DFT results

Calculations on Ga1 O6 Y3 in Cmc2₁, no. 36 with r²SCAN yield a calculated band gap of 4.42 eV. Experimentally, it has a band gap of 5.49 eV (powder, UV-visible absorption).